Calculated properties

2H-MoTe2 (space group #194) by SCAN -> theoretical energy band gap 0.9 eV; vs measured: band gap 1.0 eV (2H, indirect, bulk)
FeNi2Te4 (space group #12), +2% biaxial strain in the (001) plane by rMS-RPBEl -> mean density of states in a window of roughly ±0.2 eV centred on EF 0.701 states/eV per atom
InGa2AlN2P2 (space group #6) by r²SCAN -> E_f -0.4 eV per atom
InSn (space group #123) by optB88-vdW -> V/N 29 A^3/atom
Sn4S5 (space group #87), +2.4% biaxial strain in the (110) plane, other dimensions held by r²SCAN (remark: without LO-TO splitting) -> highest phonon wavenumber at q = 0 (without LO–TO splitting) 217 cm⁻¹
TiIrZnAl (space group F-43m), -3% uniaxial strain along [111], other dimensions held by PET-OMat-S (machine-learned potential) -> E_strain 13.94 meV/atom, uniaxial stress (+ tensile, − compressive) -10.71 GPa
AuC2N3 (space group #63), +2.4% biaxial strain in the (001) plane, other dimensions held by r2SCAN+D3(BJ) -> E_strain 1.784 meV/atom, half-trace of the in-plane stress tensor (compression negative) 0.800 GPa
TiMoAu (space group P4/nmm) by SevenNet-0 (machine-learned potential) -> E_f -0.4 eV per atom
ReB2 (space group #194) by SevenNet-l3i5 (machine-learned potential) (remark: without LO-TO splitting) -> highest phonon wavenumber at q = 0 (without LO–TO splitting) 813 cm⁻¹
ZrSn2S3Se3 (space group #156) by rVV10 -> c13 15.25 GPa, c33 36.15 GPa, c44 9.41 GPa, ν_VRH 0.264
ordered AlP0.2Sb0.8 (space group #160), at 3 GPa by PET-OMAD-S+D3(BJ) (machine-learned potential) -> κl,avg (300 K) 13.29 W/m·K, phonon thermal conductivity κph in the plane normal to c at room temperature 15.16 W/m·K, average lattice thermal conductivity of the isotopically pure crystal at room temperature 13.43 W/m·K
MoP (space group P-6m2) by PET-MAD-S 1.6 (machine-learned potential) -> V/N 14 A^3/atom; vs measured: volume 14.35 Å³/atom (diffraction)
SrGe4O9 (space group #5), on the lattice of CaGe4O9 by HSE06 -> theoretical lowest direct bandgap 5.370 eV
Mn3PdPt2Ni6 (space group #12) by r²SCAN -> V/N 13 A^3/atom
BAl3Sb4 (space group #160), at 0.5 GPa by HSE06 -> V/N 26 A^3/atom
InGaNAs (space group Pm) by SevenNet-l3i5 (machine-learned potential) -> Hill-averaged shear modulus GH 21.29 GPa, polycrystalline Young's modulus (Hill) 58.02 GPa, ν_VRH 0.362, theoretical Vickers hardness (Hv, empirical model) 3.215 GPa, longitudinal wave velocity of the polycrystalline aggregate 4.109 km s⁻¹, shear sound speed (polycrystalline) 1.909 km s⁻¹
CoPdGe4 (space group R-3m) by LDA -> theoretical energy band gap 0.0 eV
AgCdAlSe3 (space group Cm) by LDA (remark: doubtful: it includes the strain energy of another functional's geometry) -> E_f -0.5 eV per atom
HgP2 (space group Pna21) by evGW@r2SCAN -> theoretical energy band gap 1.9 eV
Ti6N (space group #162), +0.5% biaxial strain in the (0001) plane by r²SCAN -> lowest Γ-point phonon frequency excluding acoustic modes (imaginary reported as negative) 172.3 cm⁻¹
Nb2VMo (space group #225) by AM05 -> mean density of states in a window of roughly ±0.2 eV centred on EF 1.216 states/eV per atom, Fermi velocity averaged over the Fermi surface 5.077 10⁵ m/s
BaNiO3 (space group #186), +1.5% uniaxial strain along [11-20] by r²SCAN (remark: doubtful) -> V/N 13 A^3/atom; vs measured: unstrained BaNiO3 (P63mc): volume 13.20 Å³/atom (diffraction)
ordered Sn0.125Si0.375Ge0.5 (space group #160) by PET-MAD-S 1.6 (machine-learned potential) -> κl,avg (300 K) 30.68 W/m·K, phonon thermal conductivity κph in the plane normal to c at room temperature 38.93 W/m·K, c-axis lattice thermal conductivity at room temperature 14.18 W/m·K, average lattice thermal conductivity of the isotopically pure crystal at room temperature 37.16 W/m·K
La4SnSe3 (space group #139), +1.6% uniaxial strain along [100] by HISS -> V/N 31 A^3/atom